First-principles data

hexagonal Ca-Hg compound CaHg$_{2}$ [P6/mmm, hexagonal] by r²SCAN → volume per atom 25.2 Å³ per atom
orthorhombic Lu-Ir-Pd compound Lu$_{2}$IrPd [Amm2, orthorhombic] by r²SCAN → volume per atom 20.3 Å³ per atom
trigonal AlSnSbO$_{6}$ [P312, trigonal] by r²SCAN → volume per atom 10.7 Å³ per atom
Ga2S3 [C2] by GGA-PBEsol → volume per atom 20.8 Å³ per atom; vs measured: Ga2S3 (Cc): volume = 21.34 Å³/atom (294 K, diffraction)
orthorhombic Rb$_{3}$LuGe$_{3}$O$_{9}$ [Cmcm, orthorhombic] by r²SCAN → volume per atom 18.4 Å³ per atom
tetragonal Li$_{3}$SrCuN$_{2}$ (lithium strontium copper nitride) [I4$_{1}$md, tetragonal] by r²SCAN → volume per atom 13.5 Å³ per atom
Ca3Y6Cu5Si5 [R3m] by r²SCAN → volume per atom 24.1 Å³ per atom
trigonal tin(II) bromide [P$\bar{3}$m1, trigonal] by HSE06+D3 → volume per atom 33.0 Å³ per atom
tetragonal Ba$_{2}$PtH$_{2}$O$_{2}$ [I4/mmm, tetragonal] by r²SCAN → volume per atom 14.8 Å³ per atom
hexagonal Ca$_{5}$Sb$_{3}$H [P6$_{3}$/mcm, hexagonal], spin-restricted by HSE → volume per atom 26.8 Å³ per atom
orthorhombic Ca-Rh compound CaRh [Pnma, orthorhombic] by r²SCAN → volume per atom 23.9 Å³ per atom
monoclinic platinum(II) iodide [C2/m, monoclinic] by r2SCAN+rVV10 → volume per atom 33.6 Å³ per atom
orthorhombic RbAc$_{2}$CuTeSe$_{3}$ [Cmcm, orthorhombic] by r²SCAN → volume per atom 33.3 Å³ per atom
Na2PbSCl2 [I4/mmm] by r²SCAN → volume per atom 24.5 Å³ per atom
Ba2PoO4 [I4/mmm] by HSE → volume per atom 18.6 Å³ per atom
monoclinic Na$_{2}$BeB$_{2}$O$_{5}$ [C2, monoclinic] by r²SCAN → volume per atom 11.6 Å³ per atom; vs measured: Na2BeB2O5 (C2/c): volume = 10.51 Å³/atom (293 K, diffraction)
Cu2CdTiSe4 [P-42m] by r2SCAN+rVV10 → volume per atom 23.7 Å³ per atom
rock salt cesium bromide by r2SCAN+rVV10 → volume per atom 47.1 Å³ per atom
tetragonal Pd-Ag-Zn-In compound PdAg$_{4}$Zn$_{4}$In [P4mm, tetragonal] by r²SCAN → volume per atom 16.0 Å³ per atom
CuS [R-3m] by GGA-PBEsol → volume per atom 16.6 Å³ per atom; vs measured: CuS (P63/mmc): volume = 17.04 Å³/atom (diffraction)
PaPt5Si [P4/mmm] by GGA-PBEsol → volume per atom 16.6 Å³ per atom
tetragonal Rh-Pd-Ga-Pb compound RhPd$_{4}$GaPb$_{2}$ [I4/mcm, tetragonal] by r²SCAN → volume per atom 17.5 Å³ per atom
LiLaBe4C4 [P4/mmm] by r²SCAN → volume per atom 9.0 Å³ per atom
Br3F [Cm] by r2SCAN+rVV10 → volume per atom 26.4 Å³ per atom
hexagonal LiTlI$_{2}$ (lithium thallium iodide) [P6$_{3}$/mmc, hexagonal] by r2SCAN+rVV10 → volume per atom 33.6 Å³ per atom
2H-lead iodide by vdW-DF3-opt2 → volume per atom 41.8 Å³ per atom; vs measured: volume = 41.79 Å³/atom (diffraction)
cubic NaCdSb (sodium cadmium antimonide) [F$\bar{4}$3m, cubic] by r²SCAN → volume per atom 27.8 Å³ per atom
orthorhombic lithium thioantimonate [Pmn2$_{1}$, orthorhombic] by r²SCAN → volume per atom 21.9 Å³ per atom
rhombohedral He$_{2}$MgNiF$_{6}$ [R$\bar{3}$, rhombohedral] by r2SCAN+U → volume per atom 10.6 Å³ per atom
hexagonal CsSnO(BO$_{3}$) [P$\bar{6}$2m, hexagonal] by r²SCAN → volume per atom 14.3 Å³ per atom
rhombohedral NaZnP (sodium zinc phosphide) [R3m, rhombohedral] by r2SCAN+rVV10 → volume per atom 21.7 Å³ per atom
tetragonal potassium diiodoaurate [I$\bar{4}$2m, tetragonal] by r2SCAN+rVV10 → volume per atom 37.8 Å³ per atom